Calculated properties

With SevenNet-0 (machine-learned potential), we obtain for Pd2AlCu (Pmma) (2 + 2 superlattice) a formation energy of -0.58 eV/atom. Calculations on CrCu<sub>3</sub> (Pm-3m) with rMS-RPBEl (remark: not the ground state; doubtful) yield a formation energy of 0.17 eV/atom. Calculations on Mg<sub>4</sub>Ru<sub>2</sub>CuAg (P4/mmm) (SL with (m, n) = (2, 2)) with r²SCAN yield a formation energy of -0.02 eV/atom. With RPA@r²SCAN, we obtain for AlB<sub>2</sub> (P6/mmm) a formation energy of -0.05 eV/atom. As measured, it has a formation enthalpy of -66.94 kJ/mol (298 K). Calculations on Sc<sub>2</sub>NiRuGa<sub>2</sub> (Pmma) (SL with (m, n) = (2, 2)) with SevenNet-l3i5 (machine-learned potential) yield a formation energy of -0.60 eV/atom. Calculations on NiPdAl (P4/nbm) (SL with (m, n) = (2, 2)) with vdW-DF-C09 (remark: doubtful: it includes the strain energy of another functional's geometry) yield a formation energy of -0.37 eV/atom. With LDA, we obtain for Rb<sub>2</sub>SrCaP<sub>2</sub> (P-4m2) (remark: doubtful: it includes the strain energy of another functional's geometry) a formation energy of -0.77 eV/atom. With HSE06, we obtain for Bi<sub>2</sub>VSbO<sub>8</sub> (P2/c) (SL with (m, n) = (2, 2)) a formation energy of -1.63 eV/atom. With SevenNet-l3i5 (machine-learned potential), we obtain for HgGeBiSb (I212121) (1 + 1 superlattice) a formation energy of 0.13 eV/atom. With r²SCAN, we obtain for In2BrCl (Pmmn) (4 + 4 superlattice) (remark: doubtful: it includes the strain energy of another functional's geometry) a formation energy of -0.84 eV/atom. Calculations on Zr<sub>6</sub>CN (P312) with r²SCAN+rVV10 (remark: doubtful: it includes the strain energy of another functional's geometry) yield a formation energy of -0.80 eV/atom. With RPA@PBEsol, we obtain for C15 ZrMn<sub>2</sub> (remark: doubtful: it includes the strain energy of another functional's geometry) a formation energy of -0.23 eV/atom. In the lab, ZrMn2 (P63/mmc) shows a formation enthalpy of -66.6 kJ/mol (high-temperature drop calorimetry). Calculations on ZrTa<sub>3</sub>Sn<sub>2</sub> (Fmm2) with LAK (remark: doubtful: it includes the strain energy of another functional's geometry) yield a formation energy of 0.17 eV/atom. Calculations on MgLa<sub>2</sub>C<sub>2</sub> (I4/mmm) with r²SCAN yield a formation energy of -0.02 eV/atom. Calculations on Cu3Au-type TiZn<sub>3</sub> with r²SCAN yield a formation energy of -0.22 eV/atom. Calculations on SrCaIr2O6 (C2/m) (2 + 2 superlattice) with SevenNet-l3i5 (machine-learned potential) yield a formation energy of -1.65 eV/atom.